Computed values

DFT-LDA predicts that CuHf (Pm-3m) has a formation energy of -0.12 eV/atom. GGA-PBEsol predicts that ZnMoSe<sub>4</sub> (P2/c) has a calculated E<sub>g</sub> of 0.00 eV. GGA-PBEsol gives Ga<sub>2</sub>AlP<sub>3</sub> (Cm) (Cm chemical order, 50% hetero-pairs) a formation energy of -0.45 eV/atom. GGA-PBEsol gives TiPd (P4/mmm) a mean atomic volume of 15.3 Å3/atom. When TiPd (Pm-3m) is measured, the volume is 16.08 Å³/atom (diffraction). HSE predicts that Ni<sub>2</sub>SbPO<sub>8</sub> (Imm2) has a net magnetic moment μ of 0.17 μB/atom. HISS gives Nb5W2 (R-3m) an electronic DOS in a window of about ±0.2 eV centered on the Fermi energy of 0.824 states/eV per atom. GGA-PBEsol predicts that BaLaNO (R3m) (-1.6% biaxial strain in the (0001) plane) has a calculated minimum direct band gap of 0.736 eV. WC gives Lu<sub>2</sub>SnO (P4/nmm) an electronic DOS in a window of about ±0.2 eV centered on the Fermi energy of 0.172 states/eV per atom. LAK gives Heusler FeCo2Ge (Fm-3m) (-3% biaxial strain in the (110) plane) an electronic DOS in a window of about ±0.2 eV centered on the Fermi energy of 0.141 states/eV per atom, a spin polarization near the Fermi level of 99.03 % and a largest local magnetic moment (spin contribution) of 3.108 μ_B. PET-OMAD-S (machine-learned potential) gives RbIn<sub>2</sub>TlSe<sub>4</sub> (P-6m2) a shear modulus (VRH average) of 17.74 GPa, a polycrystalline Young's modulus (Hill) of 46.58 GPa, an elastic constant C<sub>11</sub> of 65.54 GPa, an elastic constant C<sub>12</sub> of 32.81 GPa, an elastic constant C<sub>13</sub> of 27.66 GPa and an elastic constant C<sub>33</sub> of 66.34 GPa. GGA-PBEsol gives AgCdGaTe3 (Cc) (remark: doubtful: it relaxed to a cell whose proportions differ from the given one's by over 8%) a mean atomic volume of 31.2 Å3/atom. GGA-PBEsol gives Pd<sub>4</sub>Ag (R-3m) (ε = +2% along [11-20], all other strain components zero) (remark: doubtful: the average over energy may be far from the value at the Fermi level itself, and can even change the other way) an electronic DOS in a window of about ±0.2 eV centered on the Fermi energy of 1.688 states/eV per atom.